Simulation summary

Calculations on Cr3Si-type Mo₃Al (under uniaxial strain of +2% in the [111] direction) with PBEsol yield a D(E) averaged from about 0.2 eV below to about 0.2 eV above E_F of 0.443 states/eV per atom, an elastic strain energy of 5.083 meV per atom and an axial stress under uniaxial loading (tensile positive) of 5.565 GPa.
Calculations on In5N2As3 [Imm2] with PBEsol yield a D(E) averaged from about 0.2 eV below to about 0.2 eV above E_F of 0.060 states/eV per atom.
Calculations on YInOTe2 [P4/nmm] (on the lattice of YInOSe2) with r2SCAN yield a D(E) averaged from about 0.2 eV below to about 0.2 eV above E_F of 0.197 states/eV per atom.
Calculations on Co₂GaGe [Fm3̄m] with rSCAN yield a D(E) averaged from about 0.2 eV below to about 0.2 eV above E_F of 0.330 states/eV per atom, a ⟨v_F⟩ of 6.141 10⁵ m/s, a DOS spin polarization near E_F of 21.59 % and a max. atomic spin moment m_s of 0.797 μ_B.
With HISS, we obtain for VCr₇ [I4/mmm] (external pressure of 6 GPa) a D(E) averaged from about 0.2 eV below to about 0.2 eV above E_F of 0.403 states/eV per atom.
Calculations on UCo₅Si₃ [P4/mmm] with HISS yield a D(E) averaged from about 0.2 eV below to about 0.2 eV above E_F of 0.336 states/eV per atom, a DOS spin polarization near E_F of -26.64 % and a max. atomic spin moment m_s of 1.963 μ_B.
Calculations on Zr₂Co₂Ni [Immm] (-1.6% biaxial strain parallel to (001)) with r2SCAN yield a D(E) averaged from about 0.2 eV below to about 0.2 eV above E_F of 1.074 states/eV per atom, an elastic strain energy of 4.841 meV per atom and a mean in-plane stress σ_∥ (positive = tensile) of -3.495 GPa.
Calculations on Nb2Co [P-3m1] (on the lattice of Nb2Ru) with SCAN+rVV10 yield a D(E) averaged from about 0.2 eV below to about 0.2 eV above E_F of 0.774 states/eV per atom, a DOS spin polarization near E_F of 22.63 % and a max. atomic spin moment m_s of 1.685 μ_B.
Calculations on WNb₂Ge₂Si₄ [C2/m] (uniaxially strained by +3% along [001], zero transverse strain) with LDA yield a D(E) averaged from about 0.2 eV below to about 0.2 eV above E_F of 0.286 states/eV per atom.
Calculations on TaMo₂Se₂Te₄ [P3m1] with rev-vdW-DF2 yield a D(E) averaged from about 0.2 eV below to about 0.2 eV above E_F of 0.481 states/eV per atom.
Calculations on cubic SrTaO₃ with v2-sregTM yield a D(E) averaged from about 0.2 eV below to about 0.2 eV above E_F of 0.233 states/eV per atom.
Calculations on PdHF₆ [C2/m] (-0.75% biaxial strain parallel to (001)) with rev-vdW-DF2 (remark: doubtful: the average over energy may be far from the value at the Fermi level itself, and can even change the other way) yield a D(E) averaged from about 0.2 eV below to about 0.2 eV above E_F of 0.782 states/eV per atom.
In experiments on unstrained FeB (Pnma), the ordered moment is 1.1 μB (for Fe, 4 K, magnetisation) and the magnetic anisotropy constant is 0.4 MJ/m³ (an effective constant for the orthorhombic crystal, at room temperature). With LDA, we obtain for iron monoboride [Cmcm] (under uniaxial strain of +0.5% in the [010] direction) a D(E) averaged from about 0.2 eV below to about 0.2 eV above E_F of 0.849 states/eV per atom, a ⟨v_F⟩ of 2.360 10⁵ m/s, a DOS spin polarization near E_F of -58.09 %, a max. atomic spin moment m_s of 1.118 μ_B, a magnetocrystalline anisotropy per atom (positive favours an easy axis over an easy plane) of 0.023 meV per atom and a MCA energy density (+ easy axis, − easy plane) of 0.470 MJ/m³.
Calculations on rock-salt scandium(III) nitride with PBEsol yield a D(E) averaged from about 0.2 eV below to about 0.2 eV above E_F of 0.030 states/eV per atom.
Calculations on HfIrSi₅ [P4/mmm] with r2SCAN+D3(BJ)+SOC yield a D(E) averaged from about 0.2 eV below to about 0.2 eV above E_F of 0.488 states/eV per atom.
Calculations on In₂AlAsSb₂ [F222] (uniaxially strained by +3% along [001], zero transverse strain) with BEEF-vdW yield a D(E) averaged from about 0.2 eV below to about 0.2 eV above E_F of 0.421 states/eV per atom.
Calculations on VCrAs₂ [Pmc2₁] with PBEsol yield a D(E) averaged from about 0.2 eV below to about 0.2 eV above E_F of 0.795 states/eV per atom, a Hill-averaged shear modulus G_H of 100.7 GPa, a Young's modulus E in the Hill approximation of 251.8 GPa, an isotropic Poisson ratio (VRH) of 0.250, a longitudinal sound speed in the polycrystalline material of 6.382 km s⁻¹ and a transverse elastic wave velocity in the polycrystal of 3.684 km s⁻¹.
With SCAN, we obtain for Hf₄AlC₂As [P6̄m2] a D(E) averaged from about 0.2 eV below to about 0.2 eV above E_F of 0.401 states/eV per atom.
With SCAN+rVV10, we obtain for Ir2Ni4Ga2C [P4/mmm] a D(E) averaged from about 0.2 eV below to about 0.2 eV above E_F of 0.248 states/eV per atom.
Calculations on MgHfYAg [P4mm] (lattice fixed to that of MgHfZrAg) with HSE06 yield a D(E) averaged from about 0.2 eV below to about 0.2 eV above E_F of 0.798 states/eV per atom and a ⟨v_F⟩ of 3.654 10⁵ m/s.
With r2SCAN+rVV10, we obtain for MoSe2 [R-3m] (on the lattice of SnSe2) (remark: doubtful: the cell isn't fully relaxed) a D(E) averaged from about 0.2 eV below to about 0.2 eV above E_F of 0.794 states/eV per atom, a DOS spin polarization near E_F of 98.74 % and a max. atomic spin moment m_s of 2.073 μ_B.
With vdW-DF-C09, we obtain for BaAuAg [C2/m] (-0.75% uniaxial strain along [100]) a D(E) averaged from about 0.2 eV below to about 0.2 eV above E_F of 0.393 states/eV per atom.
With PBEsol+D3(BJ), we obtain for AgSn [R3̄m] a D(E) averaged from about 0.2 eV below to about 0.2 eV above E_F of 0.337 states/eV per atom and a ⟨v_F⟩ of 12.50 10⁵ m/s.
With r2SCAN, we obtain for SnTe₃ [P4/mmm] (remark: doubtful) a D(E) averaged from about 0.2 eV below to about 0.2 eV above E_F of 0.488 states/eV per atom and a ⟨v_F⟩ of 9.740 10⁵ m/s.